Simulation summary

orthorhombic ordered W0.6Mo0.4 [#69] by DFT (r2SCAN) => formation energy from the elements 0.0 eV/atom
6R-Se2Ta, point defect Sn_Se (site 4 of 4), doped with 6.25% tin by mTASK (remark: doubtful: the cells may differ in a second way, such as a distortion that only some of them made, so their differences needn't come from the stated change) => near-Fermi-level density of states (DOS, window half-width ≈ 0.4 eV) 0.452 states/eV per atom
trigonal Ag6Ca2Zn [#164], (0001) surface, film thickness 12.1 Å by hybrid DFT (HSE06) => theoretical band gap 0.0 eV
hexagonal GaLaPd [#187], neutral point defect H_i, supercell of 36 atoms by HLE17 => near-Fermi-level density of states (DOS, window half-width ≈ 0.4 eV) 1.168 states/eV per atom
BaNiO5Yb2, thin (100)-oriented layer, approx. thickness 7 Å, Co instead of the outermost Ni by DFT-PBEsol => near-Fermi-level density of states (DOS, window half-width ≈ 0.2 eV) 1.809 states/eV per atom, spin polarisation near the Fermi level -98.14 %, largest local magnetic moment (spin contribution) 1.217 μ_B
Li11MgNi4Ag2 [Cm] by MACE-MPA-0 (machine-learned potential) => bulk modulus B 39 GPa
hexagonal Cu3In [#194], (0001) surface, film thickness 4.3 Å by DFT (r2SCAN) => surface formation energy 1.1 J/m^2
GaHfV, thin (100)-oriented layer, ~9 Å thick, indexed on the ordered crystal's axes, outermost Ga replaced by In by hybrid DFT (HSE06) => near-Fermi-level density of states (DOS, window half-width ≈ 0.2 eV) 0.631 states/eV per atom
LiNbO3-type ZnTiO3 [R3c], Pd substituting for Ti, 1 in 8 by hybrid DFT (HSE06) => theoretical largest eigenvalue gap in the neighborhood of the Fermi level 3.242 eV, theoretical E_LUMO − E_HOMO 3.242 eV [expt.: undoped ZnTiO3 (R-3): band gap = 3.1 eV]
monoclinic AsSc3Se2 [#12], (0 1 0) surface, film thickness 17.2 Å by DFT-PBEsol => work function Φ 3.6 eV
SiGeN4 [P21/c] by hybrid DFT (HSE06) => mixing enthalpy with respect to Pa-3 SiN2 and Pa-3 GeN2 17.18 meV atom⁻¹
Zr2PdSb3 [P-4m2] by DFT-PBEsol => near-Fermi-level density of states (DOS, window half-width ≈ 0.4 eV) 0.542 states/eV per atom
trigonal C4SiTa2Ti [#156], point defect W_Ta (site 1 of 2), 1 out of 8 by DFT (r2SCAN) => substitution energy 1.3 eV
orthorhombic Ca2S4Sn [#55], neutral point defect H_i, pure-element reservoirs, 28-atom supercell by vdW-DF3-opt2 (remark: doubtful: it includes the strain energy of another functional's geometry) => energy of formation 0.5 eV
Sr2MnWO6 [P21/c] by r2SCAN+rVV10 (remark: not the ground state) => largest local magnetic moment (spin contribution) 4.287 μ_B [expt.: ordered moment = 4.54 μB (for Mn, 2.4 K, neutron powder diffraction)]
trigonal InSb2Zn2 [#164], (11-20) surface, film thickness 8.6 Å by HSEsol+SOC => work function Φ 4.8 eV